Calculated properties

| Formula | Space group | Functional | Result | observed |
|---|---|---|---|---|
| trigonal HgO | P3_121, trigonal | QSGW with the vertex | bandgap Eg (QSGW + vertex) 3.65 eV; minimum direct band gap from QSGW with vertex corrections 3.76 eV | HgO (Pnma): band gap = 1.9 eV (powder) |
| V6Cu7Al | C2/m | DFT-r2SCAN | density 7.25 g/cm^3; energy relative to the most stable decomposition products 63 meV/atom; cohesive energy per atom 4.22 eV atom⁻¹; total DOS at the Fermi energy 0.64 per eV per atom | - |
| tetragonal Pt2NiAl | I4/mmm, tetragonal | DFT-r2SCAN | density 14.49 g/cm^3; energy relative to the most stable decomposition products 23 meV/atom; cohesive energy per atom 5.57 eV atom⁻¹; total DOS at the Fermi energy 1.11 per eV per atom | - |
| monoclinic RhTaO4 | P2/c, monoclinic | HSEsol | volume per atom 10.8 Å3/atom | - |